DFT results

Task: estimate the rVV10 result for bismuthinite (Bi2S3) [Pnma].
Answer: bulk modulus 37 GPa
Measurements on Bi2S3 (Pnma) find a bulk modulus of 36.6 GPa.

Q: What does optB86b-vdW give for rutile ferrous fluoride [#136]?
A: The isotropic shear modulus is 31.0 GPa, the isotropic Young's modulus is 84.6 GPa, the isotropic Poisson's ratio is 0.363, the elastic constant C11 is 116 GPa, the elastic constant C12 is 94.8 GPa and the elastic constant C13 is 87.6 GPa.
In the lab, FeF2 (P42/mnm) shows a C11 of 126.5 GPa (1.5 K), a C12 of 98.7 GPa (at 1.5 K) and a C13 of 88.81 GPa (298 K).

Q: What does PBE0 give for bcc Fe [Im-3m]?
A: The lattice constant a is 2.909 Å.
In experiments on it, a = 2.866 Å (α).

Task: estimate the LDA result for YbAs [Fm-3m].
Answer: computed band gap 0.00 eV
When it is measured, the band gap is 0 eV (a metal, no gap).

Task: estimate the RPBE result for Heusler Rh2MnSn [#225].
Answer: spin moment of Rh 0.00 μB and spin moment of Mn 3.85 μB

Q: What does LDA give for VCl3 [R-3]?
A: The net moment is 0.50 μB per atom.

Q: What does optB88-vdW give for B2 nickel monoaluminide?
A: The energy of formation is -0.66 eV per atom.
As measured, it has a formation enthalpy of -0.614 eV/atom (CsCl type, 298 K).

Q: What does HSE06 give for alpha-Ce3Al?
A: The lattice constant a is 7.151 Å and the lattice constant c is 5.453 Å.
As measured, it has a = 7.04, c = 5.45 Å (hexagonal).

Q: What does PBE0 give for rock-salt LiBr [Fm-3m] (remark: without LO-TO splitting)?
A: The top optical phonon is 146 cm⁻¹.
Measurements on LiBr (Fm-3m) find a highest zone-centre phonon of 170 cm⁻¹ (film, far-infrared transmission).

Q: What does optB86b-vdW give for rock-salt thorium monocarbide [#225]?
A: The energy of formation is -0.37 eV per atom.
Experiment gives it a formation enthalpy of -29.6 kcal/mol (298.15 K, combustion calorimetry).

Task: estimate the r2SCAN0 result for magnesia [#225].
Answer: bulk modulus 178 GPa
When it is measured, the bulk modulus is 160.3 GPa (periclase).

Q: What does r2SCAN give for C14 HfMn2 [#194]?
A: The lattice constant c is 8.261 Å.
When it is measured, a = 5.007, c = 8.237 Å (MgZn2 type (C14)).

Q: What does MS2 give for L21 Co2TiGa?
A: The volume is 12.3 Å³ per atom.
In the lab, it shows a volume of 12.50 Å³/atom (diffraction).

Q: What does r2SCAN give for red bronze KMo3O9 [#12]?
A: The lattice constant a is 14.605 Å, the lattice constant b is 7.658 Å, the lattice constant c is 6.397 Å and the cell angle β is 92.57 degrees.

Task: estimate the r2SCAN result for hexagonal MnPtGa [P63/mmc].
Answer: volume 15.1 Å³ per atom
Measurements on it find a volume of 15.08 Å³/atom (diffraction).

Task: estimate the BEEF-vdW result for chalcopyrite copper aluminium diselenide [#122].
Answer: lattice constant a 5.700 Å and lattice constant c 11.194 Å
As measured, CuAlSe2 (I-42d) has a = 5.617, c = 10.92 Å (chalcopyrite, 298 K).

Q: What does r2SCAN give for NH6AsO4 [I-42d]?
A: The lattice constant a is 7.583 Å and the lattice constant c is 7.797 Å.
In experiments on it, a = 7.694, c = 7.718 Å (tetragonal, paraelectric).

Task: estimate the PBE0 result for hessite (silver(I) telluride).
Answer: volume 23.3 Å³ per atom
As measured, it has a volume of 22.58 Å³/atom (295 K, diffraction).

Task: estimate the r2SCAN with independent particles and HSE06's gap, where absorption reaches 1 per μm result for thio-LISICON Li4GeS4 (on the r2SCAN structure) (remark: by direct transitions alone, 0.29 eV above the indirect gap).
Answer: computed optical gap 3.93 eV
When Li4GeS4 (Pnma) is measured, the band gap is 4.13 eV (orthorhombic).

Task: estimate the r2SCANh result for rock-salt manganese monoxide [#225] (on the r2SCAN+U structure).
Answer: computed least direct gap 3.29 eV

Task: estimate the r2SCAN+D4 result for skutterudite CeOs4P12.
Answer: spin moment of Ce 0.54 μB

Task: estimate the PBE+D3 result for 3R-LaCuO2 (remark: without LO-TO splitting).
Answer: top optical phonon 636 cm⁻¹
Experimentally, it has a highest zone-centre phonon of 652 cm⁻¹ (3-layer polytype, powder, Raman).

Q: What does revPBE+D3 give for β-cadmium diphosphide?
A: The static permittivity is 11.3.

Task: estimate the HSE06+D3 result for type-IX clathrate Ba6Ge25.
Answer: volume 23.9 Å³ per atom

Q: What does r2SCAN0 give for AlB2-type lutetium diboride?
A: The volume is 11.2 Å³ per atom.
In experiments on it, the volume is 11.26 Å³/atom (diffraction).

Q: What does HSE06 give for CrB-type ZrPt?
A: The volume is 18.9 Å³ per atom.
In experiments on ZrPt (Pm-3m), the volume is 18.13 Å³/atom (diffraction).

Q: What does revPBE+D3 give for uranium diarsenide [#129] (remark: in its own antiferromagnetic order)?
A: The net moment is 0.00 μB per atom.

Task: estimate the vdW-DF-cx result for iron(II) aluminate spinel.
Answer: elastic constant C33 246 GPa, elastic constant C44 105 GPa and elastic constant C66 105 GPa
When it is measured, the C44 is 133.5 GPa (single crystal, MHz ultrasonics).

Q: What does HSE06 give for cadmium chromium selenide spinel?
A: The isotropic shear modulus is 29.5 GPa, the isotropic Young's modulus is 77.9 GPa, the isotropic Poisson's ratio is 0.321, the elastic constant C11 is 98.8 GPa, the elastic constant C12 is 59.5 GPa and the elastic constant C13 is 59.5 GPa.

Task: estimate the r2SCANh result for Cs5P5Se12 [P-4].
Answer: computed least direct gap 2.55 eV
Measurements on Cs5P5Se12 (P-4) find an optical gap of 2.17 eV (approximate, absorption edge).

Q: What does r2SCAN give for trigonal magnesium bismuthide?
A: The isotropic shear modulus is 17.1 GPa, the isotropic Young's modulus is 44.9 GPa, the isotropic Poisson's ratio is 0.317, the elastic constant C11 is 70.4 GPa, the elastic constant C12 is 34.9 GPa and the elastic constant C13 is 19.8 GPa.
In the lab, it shows a shear modulus of 13.4 GPa (resonant ultrasound spectroscopy) and a Young's modulus of 36 GPa (by resonant ultrasound spectroscopy).

Q: What does revPBE+D3 give for barium zinc tungstate [#225]?
A: The computed least direct gap is 3.17 eV.